First-principles data

EuTiO3Cl (space group No. 12) by DFT-r2SCAN => average volume per atom 15.4 Å3/atom
Ca3Co5O10 (calcium cobalt oxide) (space group No. 2) by r2SCAN+U => average volume per atom 10.8 Å3/atom
Ni2ZnB (nickel zinc boride) (space group No. 12), non-spin-polarized by DFT-r2SCAN => average volume per atom 9.9 Å3/atom
PbGaO(BO3) (space group No. 11) by DFT-r2SCAN => average volume per atom 12.2 Å3/atom [lab value: PbGaO(BO3) (Pnma): volume = 12.14 Å³/atom (299 K, diffraction)]
Hg4SeF6 (space group No. 227) by DFT-r2SCAN => average volume per atom 17.5 Å3/atom
Cs2ZrF6 (cesium zirconium fluoride) (space group No. 225) by r2SCAN+rVV10 => average volume per atom 20.8 Å3/atom [lab value: Cs2ZrF6 (P-3m1): volume = 19.81 Å³/atom (diffraction)]
Na2NiGe (sodium nickel germanide) (space group No. 63) by DFT-r2SCAN => average volume per atom 20.8 Å3/atom
Y2Mg3N4 (space group P3m1) by DFT-r2SCAN => average volume per atom 13.5 Å3/atom
LiHfCo2H6 (space group Fm-3m) by DFT-r2SCAN => average volume per atom 6.9 Å3/atom
AsHBr2 (space group No. 4) by r2SCAN+D4 => average volume per atom 24.7 Å3/atom
Mn2C (space group Pnnm) by DFT-r2SCAN => average volume per atom 10.6 Å3/atom
Th4AsP2 (space group No. 122) by DFT-r2SCAN => average volume per atom 25.1 Å3/atom
NaBa2Ta3O10 (space group I-4m2) by DFT-r2SCAN => average volume per atom 14.9 Å3/atom
Ba5PdGaPb intermetallic (space group No. 69) by DFT-r2SCAN => average volume per atom 40.0 Å3/atom
BaCrCl4 (barium chromium chloride) (space group No. 109) by DFT-PBE => average volume per atom 32.3 Å3/atom
Na2MnTcO4 (sodium manganese technetium oxide) (space group No. 10) by r2SCAN+U => average volume per atom 11.3 Å3/atom